compound  space group  system  functional  mean atomic volume [Å3/atom]  measured
hcp strontium  P6_3/mmc, No. 194  -  r2SCAN-L  55  Sr (Fm-3m): volume = 56.32 Å³/atom (diffraction)
C54 titanium digermanide  Fddd, No. 70  -1.5% uniaxial strain along [001]  LDA  15  unstrained TiGe2 (Fddd): volume = 15.97 Å³/atom (diffraction)
NiCu3  I4/mmm, No. 139  -  r²SCAN  11  -
TlAgSe  Pnma, No. 62  -  SevenNet-l3i5 (machine-learned potential)  26  volume = 25.11 Å³/atom (diffraction)